Calculated properties

* Sc3HfCu8 [R3m]: r2SCAN+SOC average DOS within approximately ±0.4 eV of the Fermi level 0.753 states/eV per atom
* Ru3WO8 [P2/m]: DFT-PBEsol (remark: doubtful: the average over energy may be far from the value at the Fermi level itself, and can even change the other way) average DOS within approximately ±0.4 eV of the Fermi level 0.641 states/eV per atom
* MnHg [P4/mmm], constrained to the PtMn lattice: revPBE average DOS within approximately ±0.4 eV of the Fermi level 0.708 states/eV per atom, maximum site-projected spin moment 3.066 μB; vs experiment: unstrained MnHg (Pm-3m): ordered moment = 3.7 μB (powder, for Mn, neutron diffraction)
* MoWNb2Se8 [Pmm2], -2.25% [001] uniaxial strain: GFN1-xTB (tight binding) average DOS within approximately ±0.4 eV of the Fermi level 0.571 states/eV per atom, strain energy Es 3.706 meV per atom, uniaxial stress σ (positive in tension) -2.642 GPa
* CuAgO4 [Imma], -1% [010] uniaxial strain: DFT (LDA) average DOS within approximately ±0.4 eV of the Fermi level 0.725 states/eV per atom, maximum site-projected spin moment 0.000 μB
* NbLiS2 [P-6m2], biaxially strained by -1.5% in the (0001) plane: LAK average DOS within approximately ±0.4 eV of the Fermi level 0.308 states/eV per atom
* Zr4Al3C6 [P63/mmc]: DFT-PBEsol average DOS within approximately ±0.4 eV of the Fermi level 0.097 states/eV per atom
* Ti2NbHfO8 [Cmm2], +2% [100] uniaxial strain: DFT-PBEsol average DOS within approximately ±0.4 eV of the Fermi level 0.350 states/eV per atom, spin polarization P close to the Fermi level 32.81 %, maximum site-projected spin moment 0.246 μB, strain energy Es 5.277 meV per atom, uniaxial stress σ (positive in tension) 7.736 GPa
* Ru4GeV [P-6]: DFT-PBEsol average DOS within approximately ±0.4 eV of the Fermi level 0.816 states/eV per atom
* TaHfVC3 [P-3m1], +1.6% strain along the [0001] axis, no transverse cell relaxation: rVV10 average DOS within approximately ±0.4 eV of the Fermi level 0.360 states/eV per atom
* PtTaSe4 [C2/c]: rev-vdW-DF2 average DOS within approximately ±0.4 eV of the Fermi level 0.501 states/eV per atom
* ordered Ta0.25Nb0.75Se2 [Cmmm]: DFT-r2SCAN average DOS within approximately ±0.4 eV of the Fermi level 0.585 states/eV per atom
* VNb5Ta2N8 [P3m1]: DFT-r2SCAN average DOS within approximately ±0.4 eV of the Fermi level 0.354 states/eV per atom
* Co [Fm-3m], spins ferromagnetic: WC average DOS within approximately ±0.4 eV of the Fermi level 1.159 states/eV per atom, spin polarization P close to the Fermi level -57.54 %, maximum site-projected spin moment 1.661 μB; vs experiment: Co (cubic close-packed (fcc), nanocrystalline, Fm-3m): ordered moment = 1.8 μB (film, 21.6 nm, for Co, 300 K, SQUID magnetometry)
* W2MoVS8 [Pmm2], -0.75% biaxial strain in the (010) plane: DFT-r2SCAN average DOS within approximately ±0.4 eV of the Fermi level 0.224 states/eV per atom
* Al2AgCo [P4/mmm], non-spin-polarized: DFT-PBE average DOS within approximately ±0.4 eV of the Fermi level 0.487 states/eV per atom
* ordered Hf0.5Zr0.5C [Cm]: DFT-PBE average DOS within approximately ±0.4 eV of the Fermi level 0.151 states/eV per atom
* As2YB3N6 [P3m1]: DFT (LDA) average DOS within approximately ±0.4 eV of the Fermi level 0.241 states/eV per atom
* ordered Zr0.5Ti0.5Cu [P4mm], biaxially strained by +0.5% in the (001) plane: DFT-PBEsol (remark: doubtful) average DOS within approximately ±0.4 eV of the Fermi level 1.113 states/eV per atom
* ordered Ta0.5Nb0.5C [P-6]: DFT-PBEsol average DOS within approximately ±0.4 eV of the Fermi level 0.523 states/eV per atom
* ordered Nb0.75Ta0.25O2 [C222], biaxially strained by -1% in the (100) plane: DFT-r2SCAN (remark: doubtful) average DOS within approximately ±0.4 eV of the Fermi level 0.181 states/eV per atom
* Al10WNb [P312], biaxially strained by -1.5% in the (0001) plane: DFT (LDA) (remark: doubtful) average DOS within approximately ±0.4 eV of the Fermi level 0.298 states/eV per atom
* ReMoW2Te8 [Pm], +0.8% [100] uniaxial strain: DFT-PBE average DOS within approximately ±0.4 eV of the Fermi level 0.361 states/eV per atom
* VPtS2Se2 [P-3m1], -1.6% biaxial strain in the (0001) plane: vdW-DF-cx average DOS within approximately ±0.4 eV of the Fermi level 0.448 states/eV per atom, spin polarization P close to the Fermi level 58.25 %, maximum site-projected spin moment 1.200 μB
* kagome Sn6Mn6Lu: DFT (LDA) average DOS within approximately ±0.4 eV of the Fermi level 0.674 states/eV per atom, spin polarization P close to the Fermi level -8.11 %, maximum site-projected spin moment 2.173 μB; vs experiment: ordered moment = 2.15 μB (for Mn, roughly, at 2 K, by neutron diffraction)
* Pt4S3Se5 [P3m1]: DFT-r2SCAN average DOS within approximately ±0.4 eV of the Fermi level 0.166 states/eV per atom
* Ir2CoNi5Si8 [Pm]: DFT (LDA) average DOS within approximately ±0.4 eV of the Fermi level 0.327 states/eV per atom
* ordered GeS0.25Se1.75 [P3m1]: DFT-PBEsol average DOS within approximately ±0.4 eV of the Fermi level 0.303 states/eV per atom
* V4TiZrSi12 [P2], +0.75% [100]/[010] shear strain: DFT-PBE average DOS within approximately ±0.4 eV of the Fermi level 0.367 states/eV per atom
* NiIrTi2Si2 [P21/m], +1.5% strain along the [001] axis, no transverse cell relaxation: DFT-PBE (remark: doubtful: the average over energy may be far from the value at the Fermi level itself, and can even change the other way) average DOS within approximately ±0.4 eV of the Fermi level 0.682 states/eV per atom
* Pb3Ge7C2 [Cm], constrained to the Sn3Ge7C2 lattice: optB86b-vdW average DOS within approximately ±0.4 eV of the Fermi level 0.316 states/eV per atom
* AlMg10As [Amm2], +1.2% [010] uniaxial strain: DFT-PBEsol average DOS within approximately ±0.4 eV of the Fermi level 0.391 states/eV per atom, uniaxial stress σ (positive in tension) 0.696 GPa